Simulation summary

With PBE+D3(BJ), we obtain for a 2D sheet of TiSSe (two layers, parallel, S over Ti) a unit-cell edge length a of 3.421 angstrom, a ⟨d_NN⟩ of 2.454 angstrom, a separation of the outermost nuclei along the surface normal of 9.001 angstrom and a centre-to-centre interlayer spacing of 6.002 angstrom.

Calculations on Ni2SnBi [P-6m2, no. 187] (1 + 1 superlattice) with DFT (r2SCAN) yield a mass density of 10.26 g cm⁻³, a ⟨d_NN⟩ of 2.577 angstrom, a unit-cell edge length a of 4.023 angstrom, a lattice constant c of 5.138 angstrom, an average distance d_avg from Bi to the 6 nearest atoms of 2.671 angstrom and an average distance d_avg from Sn to the 6 nearest atoms of 2.638 angstrom.

Experiment gives Y2O3 (Ia-3) a volume of 14.89 Å³/atom (diffraction). With optB88-vdW, we obtain for A-type yttria a volume of 14 Å^3/atom.

Calculations on SrSeS [Cmme] (2 + 2 superlattice) with DFT (PBEsol) yield a CBM effective mass of 0.73 m₀.

Calculations on a 2D sheet of Bi2SeTe2 (two layers, turned 180°, Te over Se) with DFT (r2SCAN) (remark: doubtful) yield a CBM depth below vacuum of 5.2 eV.

With PBE+D3(BJ), we obtain for a 2D sheet of TaSTe (two layers, parallel, S over Ta) an electronic DOS in a window of about ±0.2 eV centered on the Fermi energy of 0.750 states/eV per atom and an adhesion energy between the two layers of 0.598 J/m².

Calculations on a 2D sheet of platinum(IV) oxide (two layers, parallel, O over O) with rSCAN yield a valence band maximum below the vacuum level of 7.4 eV.

With DFT (PBEsol), we obtain for Fe2Co2N [P4/mmm, no. 123] (remark: doubtful: it includes the strain energy of another functional's geometry) an enthalpy of formation of -0.1 eV per atom.

With DFT (PBE), we obtain for ordered Hf0.5Zr0.5Ge0.5Si0.5O4 [I-4, no. 82] (1 + 1 superlattice) an enthalpy of formation of -2.8 eV per atom.

Calculations on ordered Al0.5Ga0.5As [P3m1, no. 156] (1 + 1 superlattice) with DFT (PBE) yield a volume of 24 Å^3/atom.

With DFT (PBEsol), we obtain for Na2MgGeO4 [C2/m, no. 12] (remark: doubtful) an orientationally averaged effective hole mass (harmonic average) of 1.105 m₀.

With DFT (PBE), we obtain for ordered Cd0.75Zn0.25S0.5Se0.5 [Pm, no. 6] an enthalpy of formation of -0.6 eV per atom.

With HSE06@PBE, we obtain for a 2D sheet of WSeTe (two layers, parallel, Se over Te) a calculated band gap E_g of 1.3 eV.

Calculations on lanthanum gallate [Pm-3m, no. 221] with DFT (PBE) yield a CBM effective mass of 0.58 m₀.

Calculations on Fe4NiPtB6 [Amm2] (1 + 1 superlattice) with DFT (r2SCAN) (remark: doubtful: the average over energy may be far from the value at the Fermi level itself, and can even change the other way) yield an electronic DOS in a window of about ±0.4 eV centered on the Fermi energy of 0.475 states/eV per atom and a spin polarization around the Fermi energy of -28.61 %.

With SevenNet-l3i5 (machine-learned potential), we obtain for VTaC2 [R-3m, no. 166] a volume of 10 Å^3/atom.